DFT results

SOGGA11 predicts that K2NiF4-type Sr₂TiO₄ ([110]–[001] shear strain: +4.5%) (remark: doubtful) has an electron effective mass m* of 0.68 m0. MACE-MPA-0 (machine-learned potential) predicts that HoBi₂O₄I (space group P4/mmm, no. 123) has a ΔE_f of -2.1 eV per atom. HSE gives ErPdSb (space group F-43m) a maximum local spin moment of 2.985 Bohr magnetons. MACE-MPA-0 (machine-learned potential) gives Sr₂ZnAsPO₈ (space group R3m, no. 160) a ΔE_f of -2.3 eV per atom. r²SCAN gives Cs₂TiF₂Br₄ (space group C2/m, no. 12) a volume per atom of 33 A^3/atom. PET-OMat-S (machine-learned potential) predicts that intermetallic Co₂Pt₅Ni₃ (space group C2/m, no. 12) has a ΔE_f of -0.1 eV per atom. LDA gives Nb3Pd4Si4 (space group Immm) (on the lattice of Zr3Pd4Si4) an average DOS within approximately ±0.4 eV of the Fermi level of 0.609 states/eV per atom. HSE predicts that MgMnSe2 (space group P-4m2) (-1% biaxial strain in the (001) plane) has an electron effective mass m* of 0.17 m0. HSEsol gives AuHSe (space group P-1) a calculated band gap E_g of 0.0 eV. vdW-DF2 gives the copper indium tungsten oxide CuInW₂O₈ (space group C2/c, no. 15) a calculated band gap E_g of 0.7 eV. HSE gives wurtzite InN ([112̄0]–[11̄00] shear strain: +4.5%) a calculated smallest direct gap of 0.631 eV, an energy relative to the unstrained structure of 6.070 meV atom⁻¹ and a shear stress of 2.856 GPa. In the lab, unstrained InN (P63mc) shows a band gap of 0.7 eV (300 K, direct). r²SCAN predicts that intermetallic NbPd₂ (space group Immm, no. 71) (at 9 GPa) has a volume per atom of 15 A^3/atom. r²SCAN gives the thallium manganese fluoride Tl₂MnF₄ (space group I4/mmm, no. 139) (with the lattice vectors of Cs₂MnF₄) a maximum local spin moment of 4.606 Bohr magnetons. HSE06+D3 predicts that C₂N₂Te₂ (space group P2₁2₁2₁, no. 19) (at 1 GPa) has a calculated smallest direct gap of 3.087 eV. LDA gives C₁₀H₄N₄S₄ (space group P2₁/c, no. 14) (at 4 GPa) a m_h* (harmonic average over directions) of 0.930 m0. r²SCAN gives Ga3AlAsSb3 (space group R3m) (on the lattice of Ga3AlPSb3) an average nearest-neighbour interatomic distance of 2.562 Å and a mean bond length between the As site and its 4 nearest neighbours of 2.525 Å. AM05 gives Mg3ZnGe2Si2O12 (space group P1) a calculated smallest direct gap of 3.322 eV. TM gives intermetallic Ti₂Fe₂In (space group P4/mbm, no. 127) (remark: doubtful: it includes the strain energy of another functional's geometry) a ΔE_f of -0.1 eV per atom. B1WC gives Al₃B₂P₅ (space group I4̄m2, no. 119) a calculated smallest direct gap of 1.452 eV. r2SCAN+rVV10 predicts that Sc₂SeTe₂ (space group R3m, no. 160) has a m_h* (harmonic average over directions) of 0.305 m0. BEEF-vdW gives C12H36Cl12O6S6Tc3 (space group P-1) (at 3 GPa) a maximum local spin moment of 2.332 Bohr magnetons. EAM (force field) gives intermetallic Fe₅Co₃ (space group I4/mmm, no. 139) a volume per atom of 11 A^3/atom. mTASK gives B2 CoFe (space group Pm3̄m, no. 221) a total magnetic moment per atom of 2.5 Bohr magnetons per atom. Measurements on CoFe (Pm-3m) find a saturation moment per atom of 2.4 μB (nearly complete atomic order). GGA-PBEsol gives Ag₅Cu₄Ge₂Sb (space group P3m1, no. 156) a volume per atom of 16 A^3/atom. evGW0@r2SCAN predicts that 2H-YCuO₂ (under biaxial strain of -3% in the (0001) plane) has a calculated smallest direct gap of 4.397 eV and a median optical excitation energy of 8.921 eV. r²SCAN gives intermetallic UNiGa₅ (space group P4/mmm, no. 123) (remark: not the ground state; doubtful) a volume per atom of 17 A^3/atom. In the lab, UNiGa5 (P4/mmm) shows a volume of 17.32 Å³/atom (diffraction). r²SCAN gives intermetallic RuCo₆Ag₃ (space group P3m1, no. 156) (+1.2% uniaxial deformation along [11̄00]) a total magnetic moment per atom of 1.1 Bohr magnetons per atom. MACE-MPA-0 (machine-learned potential) gives intermetallic V₄MnRu (space group P4/mmm, no. 123) a ΔE_f of -0.3 eV per atom. HSE predicts that BaFePtO6 (space group P-31c) (spins alternating (0001) planes) has a calculated band gap E_g of 0.0 eV. optPBE-vdW gives intermetallic Nb₅CuAl₄ (space group P4/mmm, no. 123) (under biaxial strain of +0.8% in the (110) plane) an average DOS within approximately ±0.2 eV of the Fermi level of 0.608 states/eV per atom, an energy relative to the unstrained structure of 0.204 meV atom⁻¹ and a mean in-plane normal stress in the tension-positive convention of 0.425 GPa. MS0 gives GeTiSe₃ (space group R3̄, no. 148) (at 4.5 GPa) a total magnetic moment per atom of 0.1 Bohr magnetons per atom. rev-vdW-DF2 gives HfS3 (space group Cmcm) a m_h* (harmonic average over directions) of 0.889 m0.